Computed values

At the HSE06+D3 level, Al(CH4ON2)(CH4PO3N2)(CH5PO3N2)2(OH)2 (No. 1) shows a calculated minimum vertical gap between the valence and conduction bands of 5.45 eV, a ρ of 1.76 g/cc and a signed distance to the hull of all other phases (positive above) of 148 meV/atom.
According to hybrid DFT (HSE06), Sc2Zr3O9 (No. 12) has a calculated minimum vertical gap between the valence and conduction bands of 3.66 eV and a calculated SOC-corrected band gap of 3.55 eV.
According to hybrid DFT (HSE06), ordered W0.25Mo0.75SbOF9 (No. 1) has a calculated minimum vertical gap between the valence and conduction bands of 5.47 eV.
At the DFT (r2SCAN) level, HfNF (P21/c) (no spin) shows a calculated minimum vertical gap between the valence and conduction bands of 3.36 eV.
At the hybrid DFT (HSE06) level, Li3TlCl6 (C2/m) shows a calculated minimum vertical gap between the valence and conduction bands of 3.71 eV.
At the hybrid DFT (HSE06) level, CdBeSe2 (No. 33) shows a calculated minimum vertical gap between the valence and conduction bands of 2.86 eV and a calculated SOC-corrected band gap of 2.73 eV.
According to hybrid DFT (HSE06), LuMgGaS4 (Imma) has a calculated minimum vertical gap between the valence and conduction bands of 1.95 eV.
At the hybrid DFT (HSE06) level, MgHg2CdTe4 (I-42m) shows a calculated minimum vertical gap between the valence and conduction bands of 1.11 eV and a calculated SOC-corrected band gap of 0.82 eV.
At the hybrid DFT (HSE06) level, GeCl2F2 (No. 15) shows a calculated minimum vertical gap between the valence and conduction bands of 6.16 eV and a calculated SOC-corrected band gap of 6.14 eV.
At the hybrid DFT (HSE06) level, magnesium selenate (No. 62) shows a calculated minimum vertical gap between the valence and conduction bands of 5.68 eV.
At the DFT (r2SCAN) level, ZnSnSbP (No. 9) shows a calculated minimum vertical gap between the valence and conduction bands of 0.54 eV.
At the hybrid DFT (HSE06) level, Lu2O2(O2) (No. 12) shows a calculated minimum vertical gap between the valence and conduction bands of 5.96 eV and a calculated SOC-corrected band gap of 5.90 eV.
At the r2SCAN+U level, CuNiPdO4 (No. 74) shows a calculated minimum vertical gap between the valence and conduction bands of 0.19 eV.
At the hybrid DFT (HSE06) level, GaTiTaO6 (No. 102) shows a calculated minimum vertical gap between the valence and conduction bands of 3.56 eV, a ρ of 6.84 g/cc and a signed distance to the hull of all other phases (positive above) of 34 meV/atom.
According to hybrid DFT (HSE06), Ba2CdP2 (No. 36) has a calculated minimum vertical gap between the valence and conduction bands of 1.36 eV and a calculated SOC-corrected band gap of 1.35 eV.
At the hybrid DFT (HSE06) level, Bi2OS2 (P4/nmm) shows a calculated minimum vertical gap between the valence and conduction bands of 1.31 eV and a calculated SOC-corrected band gap of 0.69 eV. Experimentally, it has a band gap of 0.99 eV (tetragonal layered, CeOBiS2 type, powder, diffuse reflectance).
At the PBE0 level, reidite (ZrSiO4) (I41/a) shows a calculated minimum vertical gap between the valence and conduction bands of 6.92 eV, a ρ of 5.19 g/cc and a signed distance to the hull of all other phases (positive above) of 76 meV/atom. Measurements on it find a density of 5.16 g/cm³ (reidite, scheelite type).
At the HSE06+D3 level, Ba2Cu2ZrS5 (C2/m) shows a calculated minimum vertical gap between the valence and conduction bands of 1.15 eV, a calculated SOC-corrected band gap of 0.87 eV, a ρ of 5.13 g/cc and a signed distance to the hull of all other phases (positive above) of -30 meV/atom.
At the hybrid DFT (HSE06) level, SrIn2Se4 (No. 70) shows a calculated minimum vertical gap between the valence and conduction bands of 2.55 eV and a calculated SOC-corrected band gap of 2.44 eV.
According to r2SCAN+rVV10, tetragonal bismuth oxychloride (spin-restricted) has a calculated minimum vertical gap between the valence and conduction bands of 3.42 eV. When BiOCl (P4/nmm) is measured, the smallest direct gap is 3.5 eV (298 K, optical absorption).
According to hybrid DFT (HSE06), langasite-type BNGS has a calculated minimum vertical gap between the valence and conduction bands of 5.30 eV and a calculated SOC-corrected band gap of 5.19 eV.
According to hybrid DFT (HSE06), RbPrTe4 (P4/nbm) (remark: 4f levels left out) has a calculated minimum vertical gap between the valence and conduction bands of 1.61 eV and a calculated SOC-corrected band gap of 0.78 eV.
According to hybrid DFT (HSE06), Na4Bi2O5 (P-1) has a calculated minimum vertical gap between the valence and conduction bands of 3.36 eV, a ρ of 5.58 g/cc and a signed distance to the hull of all other phases (positive above) of 13 meV/atom.
At the DFT (r2SCAN) level, monoclinic wolframite-type copper tungstate (No. 13) shows a calculated minimum vertical gap between the valence and conduction bands of 1.04 eV.
At the DFT (r2SCAN) level, CaAl2As2O7 (No. 155) shows a calculated minimum vertical gap between the valence and conduction bands of 4.75 eV.
According to hybrid DFT (HSE06), alpha-bismuth tetratitanate has a calculated minimum vertical gap between the valence and conduction bands of 3.95 eV.
According to hybrid DFT (HSE06), PbZrO3 (Amm2) has a calculated minimum vertical gap between the valence and conduction bands of 3.99 eV and a calculated SOC-corrected band gap of 3.42 eV.
At the hybrid DFT (HSE06) level, Ba3Al2P4 (No. 15) shows a calculated minimum vertical gap between the valence and conduction bands of 1.76 eV and a calculated SOC-corrected band gap of 1.76 eV.
At the hybrid DFT (HSE06) level, Ba4CaAu2O8 (No. 139) shows a calculated minimum vertical gap between the valence and conduction bands of 2.56 eV and a calculated SOC-corrected band gap of 2.59 eV.
At the hybrid DFT (HSE06) level, Cu2HgIn2S5 (No. 8) shows a calculated minimum vertical gap between the valence and conduction bands of 0.75 eV and a calculated SOC-corrected band gap of 0.74 eV.
At the HSE06+D3 level, RbBiZnTe3 (No. 63) shows a calculated minimum vertical gap between the valence and conduction bands of 1.13 eV, a calculated SOC-corrected band gap of 0.40 eV, a ρ of 6.36 g/cc and a signed distance to the hull of all other phases (positive above) of 3 meV/atom.
According to HSE06+D3, Cu2HgSnTe2S2 (No. 5) has a calculated minimum vertical gap between the valence and conduction bands of 0.74 eV, a calculated SOC-corrected band gap of 0.64 eV, a ρ of 6.50 g/cc and a signed distance to the hull of all other phases (positive above) of 32 meV/atom.